Within PBEsol, Ta in Fm-3m is found to have a density of states within about 0.2 eV of the Fermi energy of 1.202 states/eV per atom, a mean Fermi velocity ⟨vF⟩ of 5.714 10⁵ m/s and an energy relative to bcc of 265.7 meV/atom.
BiRuFe2O6 in R3 was studied in PBE (remark: doubtful: it includes the strain energy of another functional's geometry), where its E_form equals -1.10 eV per atom.
Nb3N5 in Cmcm (+1.2% uniaxial strain along [100]) was studied in PBE, where its cell volume per atom equals 13.0 Å3/atom.
A sheet of GeBiInTe4 (-1% biaxial strain in its plane) was studied in PBE, where its average distance from each atom to its closest neighbor equals 2.985 angstrom, its distance between the outermost atomic planes equals 10.85 angstrom, its shortest Ge–neighbor distance in the first coordination shell equals 2.999 angstrom and its distance from Ge to its farthest first-shell neighbor equals 2.999 angstrom.
Within r²SCAN, ZrRuSi₄ in Amm2, No. 38 (remark: doubtful: it includes the strain energy of another functional's geometry) is found to have an E_form of -0.39 eV per atom.
Within PBEsol, Cd2SSe in P3m1 (-4.5% biaxial strain in the (0001) plane) is found to have a computed Eg (direct) of 0.440 eV.
BaSr2Ti3O9 in Cmmm was studied in WC (remark: doubtful), where its directional harmonic mean hole mass ⟨1/mh*⟩⁻¹ equals 1.106 m₀.
Within PBE, Fe₂Co₃Ag₃ in P4mm, No. 99 (+2.4% uniaxial deformation along [100], cell otherwise fixed) (remark: doubtful) is found to have a DOS spin polarization near EF of -54.22 %.
GeMoAs2F4 in Amm2 was studied in PBE+D2 (remark: doubtful), where its conduction-band effective mass equals 1.40 m₀.
CdHgCa₂S₄ in P3m1, No. 156 was studied in r²SCAN, where its bulk modulus K equals 48 GPa.
Si₂CGe in I-42d, No. 122 ((001) biaxial strain, ε = +2%) was studied in PET-MAD-S 1.6+D3(BJ) (machine-learned potential), where its softest optical mode frequency at q = 0 (negative if unstable) equals 164.9 cm⁻¹.
Within PBEsol, Y₂TaNbO₈ in C2, No. 5 ((100) biaxial strain, ε = -0.75%) is found to have a cell volume per atom of 12.0 Å3/atom.
Within HSE06@PBE, a two-dimensional (2D) nanosheet of BiInSe₂Te (remark: doubtful) is found to have an ionization potential of 5.99 eV.
CsAu in Pm-3m, No. 221 (cell parameters taken from RbAu) was studied in PBEsol, where its directional harmonic mean hole mass ⟨1/mh*⟩⁻¹ equals 0.092 m₀.
Within AM05, ordered In₀.₂Ga₀.₈As in Imm2, No. 44 ((001) biaxial strain, ε = +2%) is found to have an elastic strain energy of 5.910 meV/atom and a mean in-plane stress (negative in compression) of 1.878 GPa.
Within HSE06@PBE, monoclinic Ba₂BiTaO₆ (remark: doubtful: the step to a band edge, which was taken from another method's bands, may not hold here) is found to have a computed Eg (direct) of 3.647 eV. In experiments on Ba2BiTaO6 (R-3), the band gap is 3.2 eV (film, 40 nm, optical absorption).